Computed values

Q: What does GGA-PBEsol give for Mn2B (I4/mcm) (-1% biaxial strain in the (100) plane)?
A: The cell volume per atom is 8.4 Å³/atom.
In experiments on unstrained Mn2B (I4/mcm), the volume is 9.29 Å³/atom (diffraction).

Task: estimate the WC result for tetragonal Cd1 K1 Na1 Te2 (I-4m2, No. 119).
Answer: orientationally averaged effective hole mass (harmonic average) 0.540 m₀